We ran hybrid DFT (HSE06) on a substitutional Sb impurity at the P site (3-fold site) in barium phosphide BaP3 (C2/m) (1 in every 24 substituted) and found that its calculated widest gap near the Fermi level is 1.151 eV and its calculated gap between filled and empty levels is 1.151 eV.
When a neutral Cl interstitial in ordered Rb0.5Li0.5Cl (P4/nmm) (32-site supercell, all Δμ = 0 relative to the elemental phases) is calculated with vdW-DF-C09 (remark: doubtful: it includes the strain energy of another functional's geometry), the defect formation energy is 0.51 eV.
When the (100) surface of BiInSe3 (Pnma) (14.7 Å film) is calculated with HISS, the calculated band gap is 1.86 eV. Experimentally, BiInSe3 (alloy, R-3m) has a band gap of 0.85 eV (film, optical).
When a (100) film of ZrAgAl (about 11 Å thick) is calculated with DFT (PBEsol), the density of states within about 0.2 eV of the Fermi level is 0.772 states/eV per atom.
We ran DFT (r2SCAN) on a neutral Zn vacancy in Mg3Zn2Sn (P4/mmm) (54-atom cell) (remark: doubtful) and found that its density of states within about 0.4 eV of the Fermi level is 0.299 states/eV per atom.
We ran r2SCAN+rVV10 on Ir substituting for Ru in MoRu4Al3 (I4/mmm) (1 in 16) (remark: doubtful) and found that its density of states within about 0.4 eV of the Fermi level is 0.351 states/eV per atom.
When F substituting for O (site 2 of 2) in Ta2VO6 (P42/mnm) (1 in 24) is calculated with r2SCAN+D3(BJ) (remark: not the ground state), the substitution energy is 0.79 eV.
We ran DFT (r2SCAN) on the neutral C vacancy (site 1 of 2) in C3Hf6N4Zr (C2/m) (42-site supercell, all Δμ = 0 relative to the elemental phases) and found that its defect formation energy is 2.14 eV.
When a neutral Ag-on-In antisite (next to 7 Au and 1 In) in Au6AgIn3 (P21/m) (40-atom cell, from the pure elements) is calculated with DFT (PBEsol), the defect formation energy is 0.77 eV.
We ran HSE06+D3(BJ) on a 2D sheet of AsP (C2/m) (3-layer) and found that its electron affinity is 4.22 eV.
We ran PBEsol+DMFT on a neutral C-on-Ni antisite in CN2Ni (Cmcm) (32-site supercell) and found that its largest lasting moment of a d shell in the paramagnet is 1.769 μB and its largest instantaneous moment of a d shell is 1.842 μB.
When As2Ga3P (C2/m) is calculated with DFT (r2SCAN), the calculated band gap is 0.00 eV.
We ran SevenNet-0 (machine-learned potential) on WPt3Ni (C2/c) and found that its energy of formation is -0.27 eV per atom.
When Pt substituting for Zr in rock-salt ZrN (Fm-3m) (1 in 27) is calculated with hybrid DFT (HSE06) (remark: doubtful), the substitution energy is 5.27 eV.
When CdPb4Sn2Te8Zn (I4/mmm) is calculated with vdW-DF-cx, the energy of formation is -0.30 eV per atom.
We ran hybrid DFT (HSE06) on tetragonal CaCl2 and found that its calculated smallest direct gap is 6.852 eV. When CaCl2 (Pnnm) is measured, the band gap is 10.5 eV (single crystal, XPS and quantum yield).
When Ba6Au2Al intermetallic (Fmmm) is calculated with DFT (r2SCAN), the density of states within about 0.4 eV of the Fermi level is 0.850 states/eV per atom.
When a (010)-oriented film of Fe2CoPt3 intermetallic (film thickness ca. 11 Å, Miller indices {110} in the underlying tetragonal lattice, Mn substitution at the outermost Fe positions) is calculated with DFT (r2SCAN), the calculated band gap is 0.00 eV.
We ran DFT (r2SCAN) on Mg substituting for Sc (8-fold site) in Sc4IrPt2Zn (R-3m) (1 in 16) and found that its density of states within about 0.4 eV of the Fermi level is 0.464 states/eV per atom.
We ran GW (G₀W₀@r2SCAN) on WMoS2Te2 (Pm) and found that its calculated smallest direct gap is 1.403 eV.
We ran DFT (r2SCAN) on a substitutional Pd impurity at the vanadium site in B2 RuV (doped with 12.5% palladium) and found that its lattice constant a is 2.999 Å, its mean distance from the doped site to its 8 nearest neighbours is 2.679 Å and its change in volume per atom is 1.346 %.
When the tin platinum selenide SnPt2Se6 (P-31m) is calculated with DFT-LDA, the hole mass (harmonic mean over directions) is 0.469 m_e.
When the (100) surface of Fr2NbSeBr5 (I4mm) (11.3 Å film) is calculated with HSE12, the ionization potential is 6.95 eV.
When a neutral Ti-on-Hf antisite (4-fold site) in hafnium titanium carbide Hf2Ti6C5 (Cm) (26-site supercell) is calculated with DFT (r2SCAN), the mean outward shift of the defect site's first shell of neighbours is -0.049 Å and the largest shift of a host atom is 0.072 Å.
When InGa3P2Sb2 (C2) is calculated with DFT (r2SCAN), the lattice constant a is 13.05 Å, the lattice constant b is 5.903 Å, the lattice constant c is 5.913 Å, the density is 5.122 g/cm³, the mean distance to the nearest neighbour is 2.469 Å and the β of the conventional cell is 116.3 °.
We ran DFT (PBEsol) on MnP-type NiSi (Pnma) and found that its density of states within about 0.4 eV of the Fermi level is 0.269 states/eV per atom, its shear modulus (Hill average) is 85.48 GPa, its Young's modulus (Hill average) is 222.3 GPa, its Poisson's ratio (Hill average) is 0.300, its longitudinal speed of sound in a polycrystal is 7.006 km/s and its transverse speed of sound in a polycrystal is 3.744 km/s. In the lab, NiSi (Pnma) shows a Young's modulus of 132 GPa (average in polycrystalline thin film).
We ran DFT (r2SCAN) on the titanium molybdenum silicide Ti2Mo3Si3 (C2/c) and found that its lattice constant a is 10.90 Å, its lattice constant b is 9.673 Å and its lattice constant c is 4.937 Å.
When YTi2Co3 intermetallic (P4/mmm) is calculated with DFT (PBEsol), the elastic constant C33 is 263.7 GPa, the elastic constant C44 is 42.06 GPa, the Poisson's ratio (Hill average) is 0.340, the longitudinal speed of sound in a polycrystal is 5.656 km/s, the transverse speed of sound in a polycrystal is 2.784 km/s and the elastic Debye temperature is 384.4 K.
When a neutral Ca vacancy in CaZrF6 (Cmme) (32-atom cell, from the pure elements) is calculated with DFT (r2SCAN), the defect formation energy is 14.95 eV.
When F substituting for N in CuBC4N4 (P-43m) (1 in 16) is calculated with DFT (PBEsol), the substitution energy is 1.29 eV.
We ran hybrid DFT (HSE06) on the (001) surface of CeTeCl (P4/nmm) (8.1 Å film) and found that its ionization potential is 6.31 eV.
When the yttrium bismuth telluride Y2BiTe (R-3m) is calculated with DFT (r2SCAN), the density of states within about 0.4 eV of the Fermi level is 0.423 states/eV per atom.